Computed values

As measured, CsCl (Pm-3m) has an electronic permittivity of 2.6. When alpha-CsCl (Pm-3m) is calculated with DFT-PBEsol, the ε∞ is 2.98.
Experimentally, CdCr2Se4 (Fd-3m) has an electronic permittivity of 11 (spinel, 295 K). We ran RPBE on spinel CdCr2Se4 (Fd-3m) and found that its ε∞ is 12.1.
When monoclinic Ti5BaO11 (P2_1/c) is calculated with DFT-HSE06, the ε∞ is 4.89.
When hexagonal InYO3 (P6_3cm) is calculated with HSE06+D3, the ε∞ is 3.78.
When (NH4)6Sb4(SO4)3F12 (P3) is calculated with revPBE+D3, the ε∞ is 2.60.
Experimentally, TlSbS2 (P-1) has an electronic permittivity of 10.732 (300 K, refractive index dispersion). When weissbergite (TlSbS2) (lattice parameters and atomic positions from r2SCAN+rVV10) is calculated with r2SCAN+rVV10 with independent particles and HSE06's gap, the ε∞ is 9.35.
We ran r2SCAN+U with independent particles and HSE06's gap on rhombohedral Cr2Sr3O8 (R-3m) (geometry optimized at the r²SCAN+U level) and found that its ε∞ is 4.12.
Measurements on ZnS (sphalerite, F-43m) find an electronic permittivity of 5.2. When wurtzite ZnS is calculated with PBE0, the ε∞ is 5.07.
When tetragonal Ta2ZnO6 (P4_2/mnm) is calculated with PBE0, the ε∞ is 4.64.
As measured, ZnKF3 (Pm-3m) has an electronic permittivity of 2.17 (single crystal, infrared reflectivity at room temperature). When perovskite ZnKF3 (geometry: r2SCAN) is calculated with r2SCAN with independent particles and HSE06's gap, the ε∞ is 2.19.
Experiment gives CoKF3 (Pm-3m) an electronic permittivity of 2.18 (infrared reflectivity fit). We ran DFT-HSE06 on perovskite CoKF3 (Pm-3m) (geometry optimized at the r²SCAN+U level) (remark: on the structure from r²SCAN+U) and found that its ε∞ is 2.25.
Experiment gives Sc2O3 (Ia-3) an electronic permittivity of 4 (square of refractive index). When C-type Sc2O3 is calculated with r2SCANh, the ε∞ is 4.02.
We ran r2SCANh on montebrasite (LiAlPO5H) and found that its ε∞ is 2.59.
We ran HSE06+D3 on Bi2MoO6 (P21/c) (remark: D3 may have made this false) and found that its ε∞ is 4.83.
We ran revPBE+D3 on double perovskite NbInCa2O6 and found that its ε∞ is 4.76.
Experimentally, InP (F-43m) has an electronic permittivity of 9.52 (cubic). When zinc-blende InP (F-43m) is calculated with DFT-r2SCAN, the ε∞ is 9.73.
Experimentally, Bi2S3 (Pnma) has an electronic permittivity of 10.9 (orthorhombic). We ran RPBE on bismuthinite (Bi2S3) (Pnma) (remark: it relaxed far from the starting structure) and found that its ε∞ is 7.21.
We ran DFT-HSE06 on ilmenite TiNiO3 (geometry optimized at the r²SCAN+U level) (remark: on the structure from r²SCAN+U) and found that its ε∞ is 5.15.
We ran DFT-PBEsol on LiMnPO4 (Pnma) and found that its ε∞ is 3.41.
We ran DFT-r2SCAN on KVO3 (Pbcm) (on the r2SCAN+rVV10 structure) and found that its ε∞ is 3.22.
When spinel Cr2CoO4 (Fd-3m) (geometry optimized at the r²SCAN+U level) is calculated with r2SCAN+U with independent particles and r2SCAN+U's gap, the ε∞ is 5.18.
Experimentally, RbMnF3 (Pm-3m) has an electronic permittivity of 2.09 (single crystal, infrared reflectivity at room temperature). When perovskite RbMnF3 (Pm-3m) is calculated with DFT (LDA), the ε∞ is 3.02.
When wolframite-type WNiO4 (lattice parameters and atomic positions from r2SCAN+rVV10) is calculated with DFT-HSE06 (remark: on the structure from r²SCAN+rVV10), the ε∞ is 5.02.
In the lab, SnBaO3 (Pm-3m) shows an electronic permittivity of 3.3 (cubic perovskite, single crystal). We ran DFT (LDA) on perovskite SnBaO3 and found that its ε∞ is 4.78.